First-principles data

Compound	Space group	Theory	Result	experiment
orthorhombic nickel monosilicide	Pnma, orthorhombic	PBE0	K0 187 GPa	bulk modulus = 165 GPa (powder, 300 K, synchrotron X-ray diffraction in a diamond anvil cell)
Na2ZnGe2Se6	I4/mcm	OFR2	volume 25 Å^3/atom	volume = 25.62 Å³/atom (293 K, diffraction)
CsCl-type LuPd	-	r²SCAN	heat of formation -0.9 eV per atom	-
pyrite iron disulphide	-	PBE	a-axis length 5.403 Å	a = 5.417 Å (pyrite)
C15 ScIr2	Fd-3m	r²SCAN+rVV10	heat of formation -0.8 eV per atom	formation enthalpy = -199 kJ/mol (by direct synthesis calorimetry)
KBaB5O9	P21/c, monoclinic	SCAN	calculated bandgap energy 5.6 eV	-
zinc aluminate spinel	Fd-3m, cubic	r²SCAN+rVV10	calculated bandgap energy 4.8 eV	-
rhombohedral antimony tritelluride	-	optB86b-vdW	heat of formation -0.1 eV per atom	formation enthalpy = -56.5 kJ/mol, or -0.117 eV/atom (rhombohedral, 298 K)